Simulation summary

Q: What does PET-OMat-S (machine-learned potential) give for Nb3SnC (space group Cmcm) (remark: without LO-TO splitting)?
A: The top zone-centre optical mode is 616 1/cm.

Q: What does PET-MAD-S 1.6 (machine-learned potential) give for TiMo2Ge2 (space group P4/mbm) (remark: without LO-TO splitting)?
A: The top zone-centre optical mode is 317 1/cm.

Task: estimate the PET-OMat-S (machine-learned potential) result for NpIr2Si2 (space group P4/nmm) (ε_[001] = +1.5%, uniaxial) (remark: not the ground state; without LO-TO splitting).
Answer: top zone-centre optical mode 423 1/cm

Q: What does EAM (force field) give for Ti2W5 (space group C2/m) (remark: without LO-TO splitting)?
A: The top zone-centre optical mode is 290 1/cm.

Q: What does SG4 give for Cs2LiRhF6 (space group Fm-3m) (remark: without LO-TO splitting)?
A: The top zone-centre optical mode is 482 1/cm.

Task: estimate the GGA-PBEsol result for Sc3CuAu (space group P2/m) (remark: without LO-TO splitting).
Answer: top zone-centre optical mode 252 1/cm

Q: What does LDA give for δ-titanium hydride (+2% strain along [110], no Poisson relaxation) (remark: doubtful: the cells may differ in a second way, such as a distortion that only some of them made, so their differences needn't come from the stated change; without LO-TO splitting)?
A: The top zone-centre optical mode is 1338 1/cm.

Q: What does GGA-PBEsol give for GaAl5As6 (space group Pmm2) (pressurized to 0.5 GPa) (remark: without LO-TO splitting)?
A: The top zone-centre optical mode is 380 1/cm.

Task: estimate the SevenNet-l3i5 (machine-learned potential) result for CrCo2CuN (space group P4/mmm) (remark: without LO-TO splitting).
Answer: top zone-centre optical mode 698 1/cm

Q: What does PET-OMat-S (machine-learned potential) give for NiZnAs (space group P4/nmm) (remark: without LO-TO splitting)?
A: The top zone-centre optical mode is 239 1/cm.

Task: estimate the rev-vdW-DF2 result for NaCl-type lutetium bismuthide (ε_[001] = -1.5%, uniaxial) (remark: doubtful: the pseudopotential, basis or grid may have caused an error; without LO-TO splitting).
Answer: top zone-centre optical mode 132 1/cm

Q: What does PET-OMat-S (machine-learned potential) give for RuTiTaO6 (space group P42nm) (remark: without LO-TO splitting)?
A: The top zone-centre optical mode is 785 1/cm.

Task: estimate the HSE06+D3(BJ) result for C8H18N2Te4 (space group C2/m) (at 2 GPa) (remark: without LO-TO splitting).
Answer: top zone-centre optical mode 3175 1/cm

Q: What does PET-OMat-S (machine-learned potential) give for BaYCu2Si2 (space group P-3m1) (remark: without LO-TO splitting)?
A: The top zone-centre optical mode is 272 1/cm.

Q: What does HSE06 give for TiMo2AlC2 (space group P63/mmc) (remark: without LO-TO splitting)?
A: The top zone-centre optical mode is 759 1/cm.
As measured, it has a highest zone-centre phonon of 704.2 cm⁻¹ (powder, Raman).

Task: estimate the MACE-MPA-0 (machine-learned potential) result for PtCuPS2 (space group Cmc21) (remark: without LO-TO splitting).
Answer: top zone-centre optical mode 422 1/cm

Task: estimate the GGA-PBEsol result for Li8WSe3O16 (space group P2) (remark: without LO-TO splitting).
Answer: top zone-centre optical mode 895 1/cm

Task: estimate the MACE-MPA-0 (machine-learned potential) result for La2Nb2O7 (space group C2/m) (remark: without LO-TO splitting).
Answer: top zone-centre optical mode 522 1/cm

Task: estimate the GGA-PBEsol result for Cs2LiCoF6 (space group P-3m1) (remark: without LO-TO splitting).
Answer: top zone-centre optical mode 552 1/cm

Q: What does GGA-PBEsol give for Cu2HgSiS2Se2 (space group Fmm2) (remark: without LO-TO splitting)?
A: The top zone-centre optical mode is 458 1/cm.

Task: estimate the GGA-PBEsol result for LiCrTe2 (space group P-3m1) (remark: without LO-TO splitting).
Answer: top zone-centre optical mode 275 1/cm

Q: What does PET-OMat-S (machine-learned potential) give for TaCu5 (space group C2/m) (remark: without LO-TO splitting)?
A: The top zone-centre optical mode is 238 1/cm.

Q: What does GGA-PBEsol give for NaAlSiO4 (space group I-4) (remark: without LO-TO splitting)?
A: The top zone-centre optical mode is 962 1/cm.

Task: estimate the GGA-PBEsol result for AgAuNiIn (space group P3m1) (remark: without LO-TO splitting).
Answer: top zone-centre optical mode 239 1/cm

Q: What does PET-OMAD-S (machine-learned potential) give for ScSn2N3 (space group P-3m1) (remark: without LO-TO splitting)?
A: The top zone-centre optical mode is 480 1/cm.

Q: What does SevenNet-l3i5 (machine-learned potential) give for Y4RhTe3 (space group Cmmm) (remark: without LO-TO splitting)?
A: The top zone-centre optical mode is 169 1/cm.

Q: What does MACE-MPA-0 (machine-learned potential) give for Co2CuIn (space group P4/mmm) (remark: doubtful: it relaxed to a cell whose proportions differ from the given one's by over 8%; without LO-TO splitting)?
A: The top zone-centre optical mode is 219 1/cm.

Task: estimate the GGA-PBEsol result for CaMg2Ge2 (space group I4/mmm) (remark: without LO-TO splitting).
Answer: top zone-centre optical mode 294 1/cm

Q: What does SevenNet-l3i5 (machine-learned potential) give for Co5Al3 (space group Cmmm) (remark: without LO-TO splitting)?
A: The top zone-centre optical mode is 361 1/cm.

Q: What does GGA-PBEsol give for In4CuO7 (space group C2/m) (remark: without LO-TO splitting)?
A: The top zone-centre optical mode is 721 1/cm.

Q: What does MACE-MPA-0 (machine-learned potential) give for VIrCoGe (space group P4mm) (remark: without LO-TO splitting)?
A: The top zone-centre optical mode is 231 1/cm.

Task: estimate the MACE-MPA-0 (machine-learned potential) result for Ag2CuIn (space group P4/mmm) (remark: without LO-TO splitting).
Answer: top zone-centre optical mode 152 1/cm